DFT results

r²SCAN gives SrCuSi (P-6m2, #187) (constrained to the SrGaSi lattice) an average DOS within approximately ±0.2 eV of the Fermi level of 0.580 states/eV per atom, a ⟨v_F⟩ of 5.103 10⁵ m/s, a Drude plasma energy ħω_p averaged over directions of 4.733 eV, a basal-plane Drude plasma energy ħω_p of 5.638 eV, a bare c-axis plasma frequency ω_p,c of 1.900 eV and a directionally averaged resistivity–mean free path product of 14.97 10⁻¹⁶ Ω m².
r²SCAN predicts that Ca2GdO3 (P-3m1, #164) (remark: not the ground state) has a formation energy per atom of -3.10 eV per atom.
GGA-PBEsol predicts that Au5In (P-62m) has a room-temperature resistivity of 7.6 uOhm cm.
GFN1-xTB (tight binding) predicts that Sn2GeSi (P-4m2) has an isotropic shear modulus μ (Hill approximation) of 15.83 GPa, a modulus of elasticity (Hill average) of 43.96 GPa, a stiffness matrix element C11 of 82.78 GPa, a stiffness matrix element C12 of 60.32 GPa, a stiffness matrix element C13 of 55.31 GPa and a stiffness matrix element C33 of 84.05 GPa.
r²SCAN predicts that InGa3Al4Sb8 (R3m) has a softest optical mode frequency at q = 0 (negative if unstable) of 24.29 cm-1.
r²SCAN gives Ga2AlBSb4 (P3m1, #156) (ε_biax = -1% in the (0001) plane) an a-axis length of 4.132 angstrom, a cell length c of 13.98 angstrom, a crystal density of 5.336 g/cm^3, a mean nearest-neighbour distance of 2.506 angstrom, a minimum first-shell distance around Ga of 2.583 angstrom and a longest Ga–X distance (X = first-shell neighbor) of 2.652 angstrom.
GGA-PBEsol predicts that AgCu2PS4 (Pmn2_1, #31) (under uniaxial strain of +0.8% in the [010] direction) (remark: doubtful) has an average high-frequency dielectric constant of 9.385 and a n_avg (long-wavelength limit, mean over directions) of 3.063.
r²SCAN predicts that CrS (P63/mmc) (remark: not the ground state) has a formation energy per atom of -0.84 eV per atom. Experiment gives CrS (phase not stated) a formation enthalpy of -37.2 kcal/mol (298 K).
r²SCAN predicts that In2GaAlSb3As (P1, #1) (ε_biax = -2% in the (001) plane) has a longest Al–X distance (X = first-shell neighbor) of 2.664 angstrom and a lattice strain perpendicular to the (001) planes of 1.948 %.
LDA predicts that Cs2RbBi3Te2SSe3 (P1, #1) (remark: doubtful: it includes the strain energy of another functional's geometry) has a formation energy per atom of -0.71 eV per atom.
r²SCAN+D3(BJ) predicts that Mo3S3Se2Te (Cm) has a minimum first-shell distance around S of 2.391 angstrom and a longest S–X distance (X = first-shell neighbor) of 2.417 angstrom.
r²SCAN predicts that Na3TeF (Pm-3m) (at 4 GPa) has an a-axis length of 4.518 angstrom, a crystal density of 3.881 g/cm^3, a mean nearest-neighbour distance of 2.446 angstrom, a minimum first-shell distance around Te of 3.195 angstrom, a longest Te–X distance (X = first-shell neighbor) of 3.195 angstrom and a (V − V_0)/V_0 of -9.293 %. When Na3TeF (Pm-3m) at ambient pressure is measured, a = 4.703 Å (powder, X-ray diffraction).
r²SCAN predicts that Rh2MnAl (P4/mmm, #123) (remark: without LO-TO splitting) has a highest optical phonon frequency at Γ of 306 cm-1.
LDA predicts that CaScZnGa (F-43m, #216) has a formation energy per atom of -0.41 eV per atom.
r²SCAN predicts that YRuIr (Imma) (+3% biaxial strain in the (001) plane) has an a-axis length of 5.316 angstrom, a lattice constant b of 5.565 angstrom, a cell length c of 7.358 angstrom, a crystal density of 11.66 g/cm^3, a mean nearest-neighbour distance of 2.786 angstrom and a minimum first-shell distance around Ir of 2.662 angstrom.
OFR2 gives Hf3TaO (Pm-3m) (+4.5% uniaxial strain along [110], other dimensions held) a calculated energy gap of 0.00 eV.
Stillinger-Weber (force field) predicts that CdHgZn5Se7 (R3m, #160) has a softest optical mode frequency at q = 0 (negative if unstable) of 25.14 cm-1.
r²SCAN predicts that CaTe (P6_3/mmc, #194) (under uniaxial strain of +0.5% in the [1-100] direction) has an average Poisson strain of -0.124 %.
GGA-PBEsol gives Cs2KIrO6 (Fm-3m) an electron band mass of 1.04 m_0.
MACE-MPA-0 (machine-learned potential) predicts that RbNaTiO3 (Cmcm, #63) has a formation energy per atom of -2.57 eV per atom.
LDA gives K2NaBi (F-43m) (on the lattice of K2NaSb) a calculated energy gap of 0.50 eV.
r²SCAN predicts that In4AlP4As (Imm2, #44) has a harmonic mean of the directional hole effective masses of 0.200 m_0.
PET-OMat-S (machine-learned potential) gives Na2RbPS4 (I-42m, #121) (remark: without LO-TO splitting) a highest optical phonon frequency at Γ of 515 cm-1.
HSE03 predicts that InPd (P63/mmc) (on the lattice of InCu) has an average DOS within approximately ±0.2 eV of the Fermi level of 0.290 states/eV per atom and a ⟨v_F⟩ of 10.50 10⁵ m/s.
HSE gives WPtRu (P4/nmm) (remark: without LO-TO splitting) a highest optical phonon frequency at Γ of 293 cm-1.
PET-OMat-S (machine-learned potential) gives Al2NP (P3m1) (remark: without LO-TO splitting) a highest optical phonon frequency at Γ of 629 cm-1.
DD-RSH-CAM gives Rb2PtS2 (Immm) a calculated direct gap E_g,dir of 3.897 eV.
r²SCAN predicts that BaIn2Te4 (P4/nbm) has a calculated direct gap E_g,dir of 1.289 eV.
HSE gives Sr3ZnN (Pm-3m) a calculated energy gap of 0.00 eV.
r²SCAN+rVV10 gives In4N2PAs (I-4) (-1.5% biaxial strain in the (001) plane) a total energy per atom referenced to zero strain of 3.158 meV atom⁻¹ and an average of the two in-plane principal stresses (tension taken as positive) of -1.639 GPa.
GGA-PBEsol predicts that TiAlGe (P-62m) has a stiffness matrix element C13 of 81.84 GPa, a stiffness matrix element C33 of 174.8 GPa, a stiffness matrix element C44 of 36.37 GPa, a max. atomic spin moment m_s of 0.131 μB, an isotropic Poisson ratio (VRH) of 0.393 and an isotropic aggregate V_P of 5.487 km/s.
r²SCAN gives CoLi7 (I4/mmm, #139) a volume of 18.0 Å3/atom.